According to r2SCAN, trigonal Hf6InGaN (P3m1, trigonal) has a crystallographic density D_x of 12.48 g/cc, a mean distance to the closest neighbouring atom of 2.412 Å, a cell length a of 6.201 Å, a cell parameter along the c axis of 5.071 Å, an average distance from In to its 12 nearest neighbors of 3.102 Å and an average distance from Ga to its 12 nearest neighbors of 3.096 Å.

According to HSE06, Cu_Ge (site 2 of 3) in monoclinic Ge3Sb2Se3Te3 (Cm, monoclinic) (1 out of 9) has a mean density of states in a window of roughly ±0.4 eV centred on E_F of 0.158 states/eV per atom.

At the r2SCAN level, tetragonal Nb5Cr4Al (P4/mmm, tetragonal) shows a cell length a of 3.130 Å, a cell parameter along the c axis of 15.45 Å, a crystallographic density D_x of 7.672 g/cc, a mean distance to the closest neighbouring atom of 2.664 Å and a min. internuclear distance of 2.612 Å.

According to r²SCAN+D3(BJ)-ATM, I_Br⁰ (5-fold site) in tetragonal Cs2ThBr5I (I4mm, tetragonal) (supercell size: 36 atoms, reference: pure elements) has a formation enthalpy of 0.6 eV.

According to r²SCAN+rVV10, hexagonal Zr3CoNi2Al3 (10-10) (P-62m, hexagonal) (thickness t = 11.7 Å) has a work function φ of 3.8 eV.

According to r2SCAN, Mg_Nb in cubic NbRu2Al (Fm-3m, cubic) (1 out of 8) has a cell length a of 6.145 Å, an average distance from the impurity site to the 8 nearest atoms of 2.689 Å and a per-atom volume change ΔV/V_0 of -0.436 %.

According to HSE06, Na substituting for Cu in stannite Cu2CdSnSe4 (I-42m) (1 in 8) has a computed energy separation between the highest filled and lowest empty states of 0.718 eV.

At the PBEsol level, baddeleyite-type TiO2 (P21/c) shows a volume per atom of 10 Å³/atom. As measured, it has a volume of 8.68 Å³/atom (diffraction).

According to r2SCAN, H_i⁰ in monoclinic ordered Sc0.2Al0.8N (Cm, monoclinic) (50-atom host supercell) has a maximum host-atom displacement of 0.151 Å.

According to r2SCAN, tetragonal Fe2MnGeN (100) (I4/mcm, tetragonal) (thickness t = 7.7 Å) (remark: not the ground state; doubtful) has a surface energy σ of 1.1 J m-2.

According to r2SCAN, orthorhombic CaMg5Zn2 (Immm, orthorhombic) has a bulk elastic modulus of 36 GPa.

At the MS1 level, Os_Ru in cubic BaRu4Sb12 (Im-3, cubic) (1 out of 8) shows a mean density of states in a window of roughly ±0.4 eV centred on E_F of 0.621 states/eV per atom.